cubic thorium(IV) nitride [I4̄3d, no. 220]
functional: HSE06 hybrid DFT
formation energy per atom: -1.59 eV atom⁻¹
measured: Th3N4 (R-3m): formation enthalpy = -1298 kJ/mol (298 K)

hexagonal C5 Ti1 W4 [P6₃/mmc, no. 194]
functional: r2SCAN meta-GGA
formation energy per atom: -0.34 eV atom⁻¹

rhombohedral C2 Ta1 Ti1 [R3̄m, no. 166]
functional: r2SCAN meta-GGA
formation energy per atom: -0.89 eV atom⁻¹

orthorhombic Ga2 S2 Sc4 Si2 Sr1 Y1 [Pmmn, no. 59]
functional: DFT (PBEsol)
formation energy per atom: -1.23 eV atom⁻¹

Ba2PdSn [P21/m]
functional: r2SCAN meta-GGA
formation energy per atom: -0.73 eV atom⁻¹

cubic Ag1 Cs2 Ge3 Sb1 [P2₁3, no. 198]
functional: r2SCAN meta-GGA
formation energy per atom: -0.21 eV atom⁻¹

ringwoodite (magnesium orthosilicate)
functional: r2SCAN+rVV10
formation energy per atom: -3.08 eV atom⁻¹
measured: formation enthalpy = -2130 kJ/mol (298.15 K)

trigonal Ga2 Mg3 Na1 Pt2 [P3m1, no. 156]
functional: r2SCAN meta-GGA
formation energy per atom: -0.59 eV atom⁻¹

monoclinic magnesium nitride [C2/m, no. 12]
functional: r2SCAN meta-GGA
formation energy per atom: -0.81 eV atom⁻¹
measured: Mg3N2 (cubic, Ia-3): formation enthalpy = -461.5 kJ/mol, or -0.9566 eV/atom (298 K)

tetragonal Al1 Cd1 In1 N4 Sn1 [I4̄, no. 82]
functional: r2SCAN meta-GGA
formation energy per atom: -0.35 eV atom⁻¹

monoclinic Hf2 N2 Po1 [P2₁/m, no. 11]
functional: r2SCAN meta-GGA
formation energy per atom: -1.53 eV atom⁻¹

tetragonal Cu2 O4 Po1 [I4₁/a, no. 88]
functional: r2SCAN meta-GGA
formation energy per atom: -0.90 eV atom⁻¹

cubic Al1 Ba1 K1 Mo1 O6 [F4̄3m, no. 216]
functional: r2SCAN meta-GGA
formation energy per atom: -2.66 eV atom⁻¹

Ag15InAl16Se24S8 [P1]
functional: HSEsol
formation energy per atom: -0.77 eV atom⁻¹

tetragonal Ac3 Ag1 S2 [P4/nmm, no. 129]
functional: r2SCAN+rVV10
formation energy per atom: -1.50 eV atom⁻¹

trigonal Ga1 Hg1 I1 O6 [P3̄1c, no. 163]
functional: r2SCAN+rVV10
formation energy per atom: -0.88 eV atom⁻¹

NaTe2 [I4/mcm]
functional: r2SCAN meta-GGA
formation energy per atom: -0.52 eV atom⁻¹

rhombohedral Ge2 Se1 Te1 [R3m, no. 160]
functional: HSEsol
formation energy per atom: -0.15 eV atom⁻¹

monoclinic scandium sesquisulfide [C2/m, no. 12]
functional: r2SCAN meta-GGA
formation energy per atom: -2.13 eV atom⁻¹
measured: Sc2S3 (Fddd): formation enthalpy = -1171.5 kJ/mol (298 K)

rhombohedral Au4 C2 Ti3 [R3̄m, no. 166]
functional: r2SCAN meta-GGA
formation energy per atom: -0.60 eV atom⁻¹

cubic Al2 Dy5 Ir2 Lu3 [F4̄3m, no. 216]
functional: r2SCAN meta-GGA
formation energy per atom: -0.61 eV atom⁻¹

hexagonal rubidium auride [P6₃/mmc, no. 194]
functional: r2SCAN meta-GGA
formation energy per atom: -0.17 eV atom⁻¹

triclinic Ba3 Mo1 O9 Y2 [P1̄, no. 2]
functional: r2SCAN meta-GGA
formation energy per atom: -3.18 eV atom⁻¹

InAlSbAs [R3m]
functional: r2SCAN+rVV10
formation energy per atom: -0.33 eV atom⁻¹